Crystal & Space group & Case & Method & Remark & Result & observed \\
\hline
In$_{2}$B$_{3}$PSb$_{4}$ & R3m, no. 160 & - & PBE & - & enthalpy of formation 0.25 eV per atom & - \\
ordered Na$_{0.5}$Li$_{0.5}$TaS$_{3}$ & R32, no. 155 & at 20 GPa & PET-OMAD-S+D3(BJ) (machine-learned potential) & - & mean atomic volume 16.0 Å3/atom & - \\
Ir$_{3}$AuAlB$_{7}$ & Pm, no. 6 & - & rSCAN & doubtful: it includes the strain energy of another functional's geometry & enthalpy of formation 0.07 eV per atom & - \\
LiCu$_{4}$PAs$_{2}$ & P4/mmm, no. 123 & at 12 GPa & PBEsol & - & mean atomic volume 15.7 Å3/atom & - \\
BaGe & P6$_{3}$/mmc, no. 194 & started as NiAs type & r2SCAN & - & average DOS within approximately ±0.2 eV of the Fermi level 0.886 states/eV per atom; Fermi-surface average of v$_{F}$ 4.608 10⁵ m/s; total energy with respect to the Cmcm structure 593.0 meV per atom & - \\
ordered CsSn$_{2}$Cl$_{2.5}$Br$_{2.5}$ & Cm, no. 8 & -2.4% uniaxial strain along [100] & HSE06@PBE & - & calculated lowest direct bandgap 3.787 eV & - \\
Pt$_{3}$NiGeSi$_{3}$ & Pm, no. 6 & at 5 GPa & r2SCAN & - & mean atomic volume 14.3 Å3/atom & - \\
ordered CdS$_{0.5}$Se$_{0.5}$ & P3m1, no. 156 & +0.5% uniaxial strain along [0001] & PBEsol & - & unit-cell edge length a 4.197 angstrom; c-axis length 6.900 angstrom; density 5.299 g/cc; average nearest-neighbor distance ⟨d$_{NN}$⟩ 2.549 angstrom; shortest bond length from Cd to its first coordination sphere 2.523 angstrom; longest Cd–X distance (X = first-shell neighbor) 2.638 angstrom & - \\
Heusler ZnCo$_{2}$Ge & - & - & PBE & - & average DOS within approximately ±0.2 eV of the Fermi level 0.655 states/eV per atom; Fermi-surface average of v$_{F}$ 2.596 10⁵ m/s; largest atomic spin magnetic moment 0.062 Bohr magnetons & - \\
hexagonal BN & - & -2.4% uniaxial strain along [1-100] & GW (G0W0@PBE) & - & calculated lowest direct bandgap 5.248 eV & BN (hexagonal (layered), P63/mmc): smallest direct gap = 6.42 eV (film, 300 K, photocurrent excitation spectroscopy) \\
Re$_{2}$O$_{4}$Cl$_{5}$ & P1, no. 1 & +0.75% biaxial strain in the (001) plane & r²SCAN+rVV10 & - & largest atomic spin magnetic moment 0.782 Bohr magnetons; elastic strain energy -0.004 meV per atom; mean in-plane normal stress in the tension-positive convention 0.151 GPa & - \\
W2MoO9 & Cmmm & - & PBE & doubtful: the gap is so narrow that the bands may be inverted & effective mass of electrons 0.23 mₑ & - \\